First-principles data

Compound & Symmetry & Functional & Result & observed \\
\hline
CrLi$_{2}$F$_{6}$ & #136 & harmonic phonons (r²SCAN+U, with PBEsol+U's Born charges) & lowest optical phonon at Γ (negative if imaginary) by r2SCAN+U -253 cm⁻¹; highest phonon at Γ without the LO shift by r2SCAN+U 710 cm⁻¹; lowest phonon among the waves that double the cell (negative if imaginary) by r2SCAN+U -251 cm⁻¹; most imaginary phonon (negative, or 0 if there is none) by r2SCAN+U -253 cm⁻¹; top of the phonon spectrum by r2SCAN+U 714 cm⁻¹ & - \\
Os$_{2}$NaSi$_{2}$ & #139 & PBEsol & resistivity at 300 K 18.7 μΩ cm & - \\
AlInHgS$_{4}$ & #82 & r²SCAN with spin-orbit coupling & share of the conduction edge's spins on one axis in r2SCAN 50 %; spin splitting at the conduction edge in r2SCAN 0.000 meV; share of the valence edge's spins on one axis in r2SCAN 95 %; spin splitting at the valence edge in r2SCAN 8 meV; linear coefficient of the conduction edge's spin splitting in r2SCAN 0.06 eV Å & - \\
AgMgSb & #120 & r2SCAN & volume 22.4 Å³ per atom & volume 22.27 Å³/atom (diffraction) \\